Computed values

Q: What does PBEsol give for Ba$_{2}$Au [P$\bar{3}$m1, no. 164]?
A: The average volume per atom is 47.1 Å^3/atom.

Q: What does r2SCAN give for NbCoNiAl [F$\bar{4}$3m, no. 216] (+1% uniaxial strain parallel to [111])?
A: The frequency of the lowest Γ-point optical mode (negative values denote imaginary frequencies) is 171.1 cm^-1.

Task: estimate the PBEsol result for cadmium metasilicate (CdSiO$_{3}$) [R$\bar{3}$, no. 148].
Answer: average volume per atom 10.3 Å^3/atom
In the lab, CdSiO3 (P21/c) shows a volume of 12.62 Å³/atom (293 K, diffraction).

Q: What does DD-r2SCANH give for RbTlS [P3m1, no. 156]?
A: The calculated VBM–CBM gap is 2.67 eV.

Task: estimate the HSE06+D3(BJ) result for laitakarite (Bi$_{4}$Se$_{3}$) [R$\bar{3}$m, no. 166] (-1.5% uniaxial strain parallel to [1$\bar{1}$00]).
Answer: average volume per atom 28.6 Å^3/atom
Experiment gives unstrained Bi4Se3 (R-3m) a volume of 30.08 Å³/atom (diffraction).

Q: What does PET-OMat-S (machine-learned potential) give for CoPdNi4 [Cmmm] (+0.75% biaxial strain in the (001) plane) (remark: without LO-TO splitting)?
A: The highest Γ-point phonon frequency is 259 cm^-1.

Task: estimate the PBEsol result for Hg$_{3}$ZnS$_{3}$Te [R3m, no. 160].
Answer: average volume per atom 25.8 Å^3/atom

Task: estimate the PBEsol result for Mo$_{3}$W$_{3}$Pt$_{2}$ [R32, no. 155].
Answer: Voigt–Reuss–Hill shear modulus 100.2 GPa, Hill Young's modulus E$_{H}$ 271.0 GPa, elastic stiffness c11 432.1 GPa, elastic stiffness c12 218.7 GPa, elastic stiffness c13 264.3 GPa and elastic stiffness c33 387.3 GPa

Task: estimate the r2SCAN result for NaCl-type indium(III) arsenide (biaxial ε$_{∥}$ = -1%, (001) plane).
Answer: average volume per atom 22.6 Å^3/atom
When unstrained InAs (F-43m) is measured, the volume is 27.79 Å³/atom (diffraction).

Task: estimate the PBEsol result for YTi$_{2}$Mn$_{3}$ [P4/mmm, no. 123].
Answer: ΔE$_{f}$ 0.00 eV/atom

Q: What does PBEsol give for Na$_{3}$Ag$_{2}$AuF$_{6}$ [C2/m, no. 12]?
A: The ε$_{s}$ is 5.8.

Q: What does HSE03 give for PbCd$_{5}$Se$_{6}$ [C2/m, no. 12]?
A: The average volume per atom is 24.1 Å^3/atom.

Task: estimate the r2SCAN+rVV10 result for LaNiAgGa [R3m, no. 160].
Answer: average volume per atom 20.2 Å^3/atom

Q: What does r2SCAN+D3(BJ) give for copper(II) selenite (CuSeO$_{3}$) [P$\bar{1}$, no. 2] (P = 6 GPa) (remark: not the ground state; without LO-TO splitting)?
A: The highest Γ-point phonon frequency is 829 cm^-1.

Task: estimate the PBEsol result for tetragonal germanium arsenide.
Answer: density of states within about 0.2 eV of the Fermi energy 0.257 states/eV per atom, ⟨v$_{F}$⟩ 13.52 10⁵ m/s, direction-averaged Drude plasma frequency 8.078 eV, basal-plane Drude plasma energy ħω_p 9.611 eV, ω$_{p}$ ∥ c 3.322 eV and ⟨ρλ⟩ (orientational average) 10.76 10⁻¹⁶ Ω m²

Task: estimate the SCAN result for Cu2Sn [Fm-3m].
Answer: ΔE$_{f}$ 0.24 eV/atom

Task: estimate the MACE-MPA-0 (machine-learned potential) result for Ti$_{3}$Pt$_{4}$ [I4/mmm, no. 139].
Answer: elastic stiffness c44 85.26 GPa and Poisson's ratio ν$_{H}$ in the Hill approximation 0.366

Task: estimate the PET-OMat-S (machine-learned potential) result for LaScO2S [P4mm].
Answer: Voigt–Reuss–Hill shear modulus 36.19 GPa, Hill Young's modulus E$_{H}$ 95.76 GPa, elastic stiffness c11 177.7 GPa, elastic stiffness c12 60.77 GPa, elastic stiffness c13 64.55 GPa and elastic stiffness c33 103.6 GPa

Q: What does SevenNet-0 (machine-learned potential) give for Co$_{2}$Fe [C2/c, no. 15] (+1.2% uniaxial strain parallel to [010]) (remark: without LO-TO splitting)?
A: The highest Γ-point phonon frequency is 243 cm^-1.

Q: What does GLLB-SC give for GeSi$_{2}$ [P$\bar{3}$m1, no. 164] ((0001) in-plane biaxial strain of +3%, no out-of-plane cell relaxation)?
A: The calculated VBM–CBM gap is 0.90 eV.

Q: What does HSE06+D3(BJ) give for Sb$_{4}$S$_{2}$Te$_{3}$Se [Pm, no. 6] (remark: doubtful: it includes the strain energy of another functional's geometry)?
A: The ΔH$_{mix}$ relative to Sb$_{2}$STe$_{2}$ (R$\bar{3}$m) and Sb$_{2}$SSe$_{2}$ (R$\bar{3}$m) is 1.932 meV atom⁻¹.

Task: estimate the MACE-MPA-0 (machine-learned potential) result for La3YRh4 [Cm].
Answer: bulk elastic modulus 80 GPa

Q: What does TPSS give for NiCuSb2 [P-3m1]?
A: The density of states within about 0.2 eV of the Fermi energy is 0.378 states/eV per atom and the ⟨v$_{F}$⟩ is 7.449 10⁵ m/s.

Task: estimate the PBEsol result for Ir$_{2}$CuZn [P4mm, no. 99] (+1.5% uniaxial strain parallel to [100]).
Answer: average volume per atom 13.3 Å^3/atom

Task: estimate the PBEsol0 result for AgRhF$_{4}$ [Cmmm, no. 65].
Answer: calculated VBM–CBM gap 3.44 eV

Task: estimate the r2SCAN result for A15 Ti$_{3}$Pt.
Answer: density of states within about 0.2 eV of the Fermi energy 1.193 states/eV per atom

Task: estimate the HSE06 result for Ca$_{2}$MnN$_{2}$ [C2/m, no. 12] (remark: not the ground state; doubtful).
Answer: ΔE$_{f}$ -0.59 eV/atom

Q: What does AM05 give for Ta$_{2}$Mo$_{2}$CN$_{3}$ [Pmm2, no. 25] (remark: doubtful: it includes the strain energy of another functional's geometry)?
A: The ΔE$_{f}$ is -0.83 eV/atom.

Q: What does LDA (VWN) give for Li$_{5}$Cd$_{4}$ [P$\bar{3}$m1, no. 164]?
A: The density of states within about 0.2 eV of the Fermi energy is 0.377 states/eV per atom.

Task: estimate the PET-OMat-S (machine-learned potential) result for AuInAg2 [P4/mmm] (remark: without LO-TO splitting).
Answer: highest Γ-point phonon frequency 134 cm^-1

Task: estimate the PBEsol result for Cs$_{2}$NaTaSe$_{4}$ [I$\bar{4}$2m, no. 121].
Answer: average volume per atom 33.9 Å^3/atom

Task: estimate the LDA result for Ga$_{2}$Al$_{2}$As$_{3}$Sb [Cmm2, no. 35].
Answer: effective mass of electrons 0.06 m_e